DFT results

- InAg2Mg (space group Fm-3m): PET-OMAD-S (machine-learned potential) cell volume per atom 18.3 Å^3/atom
- gallium(III) arsenide, +4.5% (001) biaxial strain: Tersoff (force field) cell volume per atom 23.7 Å^3/atom [observed: unstrained GaAs (F-43m): volume = 22.59 Å³/atom (diffraction)]
- quicklime, under 16 GPa pressure: r2SCAN cell volume per atom 12.5 Å^3/atom [observed: CaO (Fm-3m) at ambient pressure: volume = 13.94 Å³/atom (298 K, diffraction)]
- MgNaAs (space group P4/nmm): revTPSS cell volume per atom 23.1 Å^3/atom [observed: volume = 23.18 Å³/atom (diffraction)]
- Zn2MgO3 (space group I-4m2), +2% (100) biaxial strain: PET-MAD-S 1.6 (machine-learned potential) cell volume per atom 12.1 Å^3/atom
- barium carbonate (space group R3m), [0001] axis strained uniaxially by +1.5%: r2SCAN cell volume per atom 15.0 Å^3/atom [observed: unstrained BaCO3 (Pnma): volume = 15.23 Å³/atom (diffraction)]
- calcium acetylide-I, [110] axis strained uniaxially by -3%: PW91 cell volume per atom 15.7 Å^3/atom [observed: unstrained CaC2 (P-1): volume = 16.32 Å³/atom (diffraction)]
- TaNbC2 (space group P4/mmm): PET-OMAD-S (machine-learned potential) cell volume per atom 11.0 Å^3/atom
- zinc-blende ZnSe (space group F-43m): PBEsol cell volume per atom 22.4 Å^3/atom [observed: volume = 22.76 Å³/atom (diffraction)]
- AlInN2 (space group R3m), +1.6% (0001) biaxial strain: PBEsol cell volume per atom 13.2 Å^3/atom
- NbHf2CN2 (space group P3m1): PET-OMAD-S (machine-learned potential) cell volume per atom 11.4 Å^3/atom
- A15 Zr3Au (space group Pm-3n): PET-OMat-S (machine-learned potential) cell volume per atom 21.2 Å^3/atom [observed: volume = 20.64 Å³/atom (diffraction)]
- zinc-blende cadmium selenide (space group F-43m): r2SCAN cell volume per atom 28.9 Å^3/atom [observed: CdSe (P63mc): volume = 28.05 Å³/atom (diffraction)]
- zircon-type yttrium arsenate (space group I41/amd): PW91 cell volume per atom 13.6 Å^3/atom [observed: volume = 12.40 Å³/atom (diffraction)]
- cubic ReO3 (space group Pm-3m): LDA cell volume per atom 13.0 Å^3/atom [observed: volume = 13.02 Å³/atom (diffraction)]
- Sn2Ni2TiHf (space group P-4m2): LDA cell volume per atom 17.2 Å^3/atom
- c-boron arsenide, [001] axis strained uniaxially by +0.8%: GFN1-xTB (tight binding) cell volume per atom 13.1 Å^3/atom [observed: unstrained BAs (F-43m): volume = 13.63 Å³/atom (diffraction)]
- boron subphosphide (space group R-3m): r2SCAN cell volume per atom 8.7 Å^3/atom
- TlNaO2 (space group R-3m), -3% (0001) biaxial strain: PBEsol+D3(BJ) cell volume per atom 12.7 Å^3/atom
- calcite CaCO3 (space group R-3c), +1.6% biaxial strain in the (0001) plane: PBEsol cell volume per atom 12.3 Å^3/atom [observed: unstrained CaCO3 (R-3c): volume = 12.14 Å³/atom (diffraction)]
- baddeleyite-type TiO2 (space group P21/c): PBEsol cell volume per atom 9.6 Å^3/atom [observed: volume = 8.68 Å³/atom (diffraction)]
- Bi2YO4F (space group P4/mmm): PBEsol cell volume per atom 15.2 Å^3/atom
- Al2InPAs2 (space group P3m1): GFN1-xTB (tight binding) cell volume per atom 23.1 Å^3/atom
- 2H-tin(IV) sulfide (space group P-3m1), +2% (0001) biaxial strain: PBE+D3(BJ) cell volume per atom 23.0 Å^3/atom